Compound  Space group  Theory  Result  lab value
InVO4  Cmcm  r²SCAN+D3  isotropic shear modulus 45.4 GPa; isotropic Young's modulus 116 GPa; isotropic Poisson's ratio 0.280; elastic constant C11 219 GPa; elastic constant C12 69.4 GPa; elastic constant C13 79.5 GPa  -
gurimite (barium orthovanadate)  -  rev-vdW-DF2  volume 16 Å³/atom  volume 15.70 Å³/atom (diffraction)